L21 Ru2FeSn by DFT-PBEsol -> density of states within about 0.2 eV of the Fermi level 0.651 states/eV per atom, mean Fermi velocity 3.441 10⁵ m/s, spin polarisation near the Fermi level 56.58 %, largest spin moment on one atom 3.069 μB [experiment: ordered moment = 3.16 μB (for Fe, 15 K, neutron powder diffraction)]
NaBiTi2O6 (sodium bismuth titanate) (C2/m, monoclinic) by DFT-r2SCAN -> formation energy -2.62 eV/atom
4H-silicon carbide, +4.5% biaxial strain parallel to (0001), zero out-of-plane strain by DFT (LDA) -> energy relative to the unstrained cell 73.05 meV/atom, mean in-plane stress, positive in tension 23.40 GPa
Li2CO3 (lithium carbonate) (C2/m, monoclinic) by DFT-r2SCAN (remark: doubtful: it includes the strain energy of another functional's geometry) -> formation energy -1.96 eV/atom [experiment: Li2CO3 (C2/c): formation enthalpy = -290.1 kcal/mol, or -2.097 eV/atom]
LiCdGa2 (P2/m, monoclinic) by DFT-PBEsol -> density of states within about 0.4 eV of the Fermi level 0.328 states/eV per atom
rock-salt VC (Fm-3m) by DFT-PBE -> volume 9.0 Å³/atom [experiment: volume = 9.14 Å³/atom (diffraction)]
AuCl (gold(I) chloride) (P42/ncm, tetragonal) by PET-MAD-S 1.6+D3(BJ) (machine-learned potential) -> volume 24.7 Å³/atom
WReSe2Te2 (P3m1, trigonal) by rev-vdW-DF2 -> density of states within about 0.2 eV of the Fermi level 0.597 states/eV per atom
InGaSbAs (P3m1, trigonal) by DFT-PBEsol -> volume 28.4 Å³/atom
BiAsSe2Te, sheet by HSE06@PBE -> calculated smallest direct gap 1.634 eV
AgIn (R-3m, rhombohedral) by DFT-r2SCAN -> volume 20.8 Å³/atom
SiGe9 (Imm2, orthorhombic) by DFT-PBE -> lowest optical phonon at the zone centre (negative if imaginary) 65.67 cm⁻¹
BaPbF4 (R-3m, rhombohedral) by DFT-PBEsol (remark: doubtful) -> hole mass (harmonic mean over directions) 7.703 m_e
MgZnS2 (P4/mmm, tetragonal), fixed MgZnSe2 cell by DFT-PBE -> shear modulus (Hill average) 23.99 GPa, Young's modulus (Hill average) 59.35 GPa, elastic constant C11 85.28 GPa, elastic constant C12 -4.08 GPa, elastic constant C13 31.34 GPa, elastic constant C33 50.37 GPa
SrCaSi (Pnma, orthorhombic), (001) plane strained biaxially by +2% by PET-MAD-S 1.6 (machine-learned potential) -> energy relative to the unstrained cell 5.073 meV/atom, mean in-plane stress, positive in tension 1.303 GPa
PtPd3Ge2Si2 (Pm, monoclinic), shear strain of +4.5% between the [010] and [001] directions by DFT-PBEsol -> density of states within about 0.2 eV of the Fermi level 0.252 states/eV per atom, energy relative to the unstrained cell 7.476 meV/atom, shear stress 3.457 GPa